Zn2Sr2SiN4 (Pc, #7)
functional: DFT-r2SCAN
ΔEf: -0.71 eV atom⁻¹

C16 Zr2Ni (I4/mcm)
functional: DFT-r2SCAN
ΔEf: -0.30 eV atom⁻¹
measured: formation enthalpy = -112 kJ/mol (powder, calorimetry)

In2PtSe5 (I4_1, #80)
functional: r2SCAN+rVV10
ΔEf: -0.56 eV atom⁻¹

TiB2C2 (Pnnm)
functional: DFT-r2SCAN
ΔEf: 0.16 eV atom⁻¹

Ga2Mg2O5 (P2, #3)
functional: DFT-r2SCAN
ΔEf: -2.48 eV atom⁻¹

TaFe2Ca2N5 (C2, #5)
functional: DFT-r2SCAN
ΔEf: -0.85 eV atom⁻¹

GaAgAu2 (P1, #1)
functional: DFT-r2SCAN
ΔEf: -0.13 eV atom⁻¹

In3BiTe6 (R3m, #160)
functional: r2SCAN+rVV10
ΔEf: -0.35 eV atom⁻¹

AuWNbTi (P4/nmm, #129)
functional: DFT-r2SCAN
ΔEf: -0.17 eV atom⁻¹

Al2Y6O (Fm-3m, #225)
functional: DFT-r2SCAN
ΔEf: -0.86 eV atom⁻¹

AgRu3Fe3 (P3m1, #156)
functional: DFT-r2SCAN
ΔEf: 0.24 eV atom⁻¹

GaCuMn2 (I4/mmm, #139)
functional: DFT-r2SCAN
ΔEf: -0.14 eV atom⁻¹

Co3Mo8N12 (P-31m)
functional: DFT-r2SCAN
ΔEf: -0.47 eV atom⁻¹

Bi6ZnNa (P3m1, #156)
functional: DFT-r2SCAN
ΔEf: -0.10 eV atom⁻¹

Sn3GaSb (C2/m, #12)
functional: r2SCAN+rVV10
ΔEf: -0.04 eV atom⁻¹

AgPd6Ni2 (I4/mmm, #139)
functional: DFT-r2SCAN
ΔEf: -0.03 eV atom⁻¹

NbIn2O5 (P2_1/c, #14)
functional: DFT-r2SCAN
ΔEf: -2.22 eV atom⁻¹

Hf2ON2 (Immm)
functional: DFT-HSE06
ΔEf: -2.19 eV atom⁻¹

Fe6ReB3 (P6_3mc, #186)
functional: DFT-r2SCAN
ΔEf: -0.13 eV atom⁻¹

quartz-type BPO4 (P3121)
functional: r2SCAN0
ΔEf: -2.53 eV atom⁻¹

Zn2TeS (Cm, #8)
functional: DFT-r2SCAN
ΔEf: -0.72 eV atom⁻¹

CsCN (R3m, #160)
functional: DFT-r2SCAN
ΔEf: -0.38 eV atom⁻¹
measured: CsCN (Pm-3m): formation enthalpy = -27 kcal/mol, or -0.39 eV/atom (298 K)

RhGa2CuS5 (P2_1/m, #11)
functional: DFT-r2SCAN
ΔEf: -0.71 eV atom⁻¹

ScGaHfO5 (Pnnm)
functional: DFT-r2SCAN
ΔEf: -3.19 eV atom⁻¹

Au2Pd2Co (I4/mmm, #139)
functional: DFT-r2SCAN
ΔEf: -0.03 eV atom⁻¹

WN2 (P63/mmc), no spin
functional: DFT-r2SCAN
ΔEf: -0.36 eV atom⁻¹

Mn2SiO4 (Pnma, #62)
functional: r2SCAN+U
ΔEf: -2.53 eV atom⁻¹
measured: formation enthalpy = -413.5 kcal/mol, or -2.562 eV/atom (tephroite, 298 K)

TaMgN2 (I4_1/amd, #141)
functional: DFT-r2SCAN
ΔEf: -1.29 eV atom⁻¹

TiCa3O5 (Pnma, #62)
functional: DFT-r2SCAN
ΔEf: -3.25 eV atom⁻¹

Nb8Si (P4bm, #100)
functional: DFT-r2SCAN
ΔEf: -0.14 eV atom⁻¹

KBaLaTi2ReO9 (Cm)
functional: r2SCAN+U
ΔEf: -2.98 eV atom⁻¹

SnAlMn4WTa (R3m, #160)
functional: r2SCAN+rVV10
ΔEf: -0.06 eV atom⁻¹